{"compound": "In4AlGaAs6", "space_group": "Cm", "system": "(010) surface, 18.9 Å film", "method": "r2SCAN", "ionization potential (IP) [eV]": 5.07}
{"compound": "H4K2Pt", "space_group": "I4/mmm, no. 139", "system": "(100) surface plane, film thickness 14.2 Å", "method": "HSE06@PBE", "ionization potential (IP) [eV]": 5.88}
{"compound": "CuPt-type In0.5Ga0.5P", "system": "(11-20) surface plane, film thickness 8.0 Å", "method": "PBEsol", "ionization potential (IP) [eV]": 5.31}
{"compound": "CdAs", "space_group": "Pbca", "system": "(010) surface, 3.9 Å film", "method": "PBEsol", "ionization potential (IP) [eV]": 4.62}
{"compound": "AlInMgO4", "space_group": "R3m, no. 160", "system": "(11-20) surface plane, film thickness 8.3 Å", "method": "PBE", "ionization potential (IP) [eV]": 5.70}
{"compound": "chalcopyrite copper indium diselenide", "space_group": "I-42d, no. 122", "system": "(110) surface plane, film thickness 8.3 Å", "method": "PBE", "ionization potential (IP) [eV]": 5.02, "experiment": "CuInSe2 (I-42d): ionisation energy 5.65 eV (single crystal, (011) face, photoelectron spectroscopy)"}
{"compound": "antimony sulfide (Sb2S3)", "space_group": "Pnma, no. 62", "system": "isolated sheet, 2 monolayers", "method": "PBE0@PBE", "ionization potential (IP) [eV]": 6.05}
{"compound": "MoSTe", "space_group": "P63mc, no. 186", "system": "isolated sheet, thickness 1 layer", "method": "LDA", "remark": "doubtful", "ionization potential (IP) [eV]": 4.71}
{"compound": "BaLa2HfO6", "system": "(001) film, about 9 Å thick (on the ordered crystal's own axes)", "method": "PBE", "ionization potential (IP) [eV]": 3.97}
{"compound": "InBP2", "system": "(11-20) film, about 7 Å thick (on the ordered crystal's own axes), with As for the outermost P", "method": "PBE", "ionization potential (IP) [eV]": 4.76}
{"compound": "BiSbSeTe2", "system": "isolated sheet", "method": "PBE", "remark": "doubtful", "ionization potential (IP) [eV]": 5.10}
{"compound": "HSi3", "system": "isolated sheet, fluorine replacing the outermost hydrogen", "method": "r2SCAN", "ionization potential (IP) [eV]": 6.96}
{"compound": "Bi2Te3", "system": "S substituting for Te (6-fold site) in a sheet, 1 in 21", "method": "PBE", "ionization potential (IP) [eV]": 5.43}
{"compound": "cubic scandium mononitride", "system": "(001) surface plane, film thickness 9.0 Å", "method": "PBE", "ionization potential (IP) [eV]": 3.52}
{"compound": "wurtzite indium(III) antimonide", "system": "(10-10) surface plane, film thickness 8.1 Å", "method": "HSE06", "ionization potential (IP) [eV]": 4.98, "experiment": "InSb (F-43m): ionisation energy 4.77 eV"}
{"compound": "zinc-blende InP", "space_group": "F-43m", "system": "(110) surface, 16.6 Å film", "method": "PBEsol", "ionization potential (IP) [eV]": 5.18, "experiment": "ionisation energy 5.68 eV (single crystal, (110) face, photoelectric threshold)"}